Calculated properties

Y₂Fe₂CP₂ (space group #12); DFT (r2SCAN); mean atomic volume 15.3 Å³ per atom
Y2Pt3CuGa4 (space group P-4m2); DFT (r2SCAN); mean atomic volume 18.1 Å³ per atom
Ca4GaAl3 (space group Pmm2); DFT (r2SCAN); mean atomic volume 27.1 Å³ per atom
NaHSe2 (space group P1); DFT (r2SCAN); mean atomic volume 23.3 Å³ per atom
Ag₂NiNpO₆ (space group #148); r²SCAN+U; mean atomic volume 12.2 Å³ per atom
BaAgAu₄ (space group #216); DFT (r2SCAN); mean atomic volume 21.6 Å³ per atom
Tl₄Nd₃BiS₈ (space group #166); r²SCAN+rVV10; mean atomic volume 27.4 Å³ per atom
C₆H₅N₃ (space group #11); r²SCAN+rVV10; mean atomic volume 9.7 Å³ per atom; vs expt.: volume 10.31 Å³/atom (120 K, diffraction)
YAmN₂ (space group #166); DFT (r2SCAN); mean atomic volume 15.1 Å³ per atom
CsPtWO₆ (space group #74); DFT (r2SCAN); mean atomic volume 14.9 Å³ per atom
Sr₂PdAl₃ (space group #194); DFT (r2SCAN); mean atomic volume 22.5 Å³ per atom
RbSrNpBr₆ (space group #163); r²SCAN+U; mean atomic volume 42.2 Å³ per atom
Cu2Zn3Al (space group Fddd); DFT (r2SCAN); mean atomic volume 13.1 Å³ per atom
Tl₅I₅Cl (space group #12); r²SCAN+rVV10; mean atomic volume 40.3 Å³ per atom
Fe(H₂PO₄)₃ (space group #167); r²SCAN+U; mean atomic volume 12.2 Å³ per atom
Pm(CN₂)Cl (space group #11); DFT (r2SCAN); mean atomic volume 15.1 Å³ per atom
RbK₃Sb₂O₅ (space group #8); DFT (r2SCAN); mean atomic volume 21.9 Å³ per atom
Pt₆Cu₅ (space group #1); DFT (r2SCAN); mean atomic volume 13.8 Å³ per atom
La₈CoNi₂Rh (space group #10); DFT (r2SCAN); mean atomic volume 30.8 Å³ per atom
Ga2Te5 (space group Cmc21); r²SCAN+rVV10; mean atomic volume 32.4 Å³ per atom
Fr₃H₂Cl (space group #164); r²SCAN+rVV10; mean atomic volume 36.5 Å³ per atom
LaCrSeO₆ (space group #163); r²SCAN+U; mean atomic volume 12.5 Å³ per atom
Sc₂Mn₃Si₄ (space group #14); DFT (r2SCAN); mean atomic volume 14.5 Å³ per atom
NiSn (space group P63/mmc); DFT (r2SCAN); mean atomic volume 17.0 Å³ per atom; vs expt.: volume 18.18 Å³/atom (diffraction)
TlBa₂NpO₆ (space group #12); DFT (r2SCAN); mean atomic volume 18.4 Å³ per atom
C₁₀H₈F₂O₂ (space group #2); r²SCAN+rVV10; mean atomic volume 8.7 Å³ per atom; vs expt.: volume 9.37 Å³/atom (218 K, diffraction)
C₂₅H₂₈N₂O₁₂S₂ (space group #1); r²SCAN+rVV10; mean atomic volume 9.5 Å³ per atom
BaMg₂Ga₆ (space group #71); DFT (r2SCAN); mean atomic volume 22.0 Å³ per atom
Ce₂YTiN₅ (space group #36); DFT (r2SCAN); mean atomic volume 14.5 Å³ per atom
Co₃Ni₂Ir₃ (space group #12); DFT (r2SCAN); mean atomic volume 12.3 Å³ per atom
CsLa(SeO3)2 (space group C2/c); DFT (r2SCAN); mean atomic volume 18.6 Å³ per atom
K₂LiInBr₆ (space group #14); r²SCAN+rVV10; mean atomic volume 29.1 Å³ per atom